When Mn3Pt in No. 194 is calculated with DFT (r2SCAN), the V/N is 14.6 A^3/atom. As measured, Mn3Pt (Pm-3m) has a volume of 14.08 Å³/atom (diffraction). We ran DFT (r2SCAN) on Ni12Pt3Al in P4/mmm and found that its V/N is 11.7 A^3/atom. We ran DFT (r2SCAN) on Zr5Si3H in P63/mcm and found that its V/N is 17.1 A^3/atom. We ran DFT (r2SCAN) on orthorhombic magnesium silicon nitride in No. 33 (nonmagnetic calculation) and found that its V/N is 10.6 A^3/atom. When YTiSbO6 in No. 149 is calculated with DFT (r2SCAN), the V/N is 12.5 A^3/atom. We ran DFT (r2SCAN) on BaBe2N2 in I4/mcm and found that its V/N is 13.4 A^3/atom. When Ba3Al2Ge2 in No. 71 is calculated with DFT (r2SCAN), the V/N is 32.1 A^3/atom. When elpasolite cesium sodium yttrium chloride is calculated with r²SCAN+rVV10, the V/N is 30.1 A^3/atom. Measurements on it find a volume of 30.97 Å³/atom (diffraction). When Fe6GeB2 in Immm is calculated with DFT (r2SCAN), the V/N is 10.4 A^3/atom. We ran DFT (r2SCAN) on Zr2NiP2 in No. 194 and found that its V/N is 16.1 A^3/atom. We ran DFT (r2SCAN) on TiNb2C2 in No. 12 and found that its V/N is 12.8 A^3/atom. When Hf2Mn3Ge in No. 194 is calculated with DFT (r2SCAN), the V/N is 16.1 A^3/atom. We ran DFT (r2SCAN) on TmPdSn in P-62m and found that its V/N is 21.0 A^3/atom. When CaYRh4 in No. 216 is calculated with DFT (r2SCAN), the V/N is 17.6 A^3/atom. We ran r²SCAN+rVV10 on Rb3HTe in No. 221 and found that its V/N is 34.1 A^3/atom. We ran r²SCAN+rVV10 on BaMg2N2 in No. 164 and found that its V/N is 15.6 A^3/atom. We ran DFT (r2SCAN) on TiTaRu2 in No. 225 and found that its V/N is 15.1 A^3/atom. We ran DFT (r2SCAN) on Fe5Co3 in No. 224 and found that its V/N is 11.4 A^3/atom. We ran DFT (r2SCAN) on Cs2Al2Sb2O7 in No. 164 and found that its V/N is 19.6 A^3/atom. When ZrFe6Ge6 in No. 191 is calculated with DFT (r2SCAN), the V/N is 13.9 A^3/atom. In experiments on ZrFe6Ge6 (P6/mmm), the volume is 13.59 Å³/atom (diffraction). When ZrAsTe in No. 71 is calculated with r²SCAN+rVV10, the V/N is 23.8 A^3/atom. We ran DFT (r2SCAN) on BaP3 in No. 14 and found that its V/N is 25.4 A^3/atom. When NbCoSn half-Heusler is calculated with DFT (r2SCAN), the V/N is 17.4 A^3/atom. Measurements on it find a volume of 17.57 Å³/atom (diffraction). When CsSc5Se8 in No. 12 is calculated with DFT (r2SCAN), the V/N is 26.2 A^3/atom.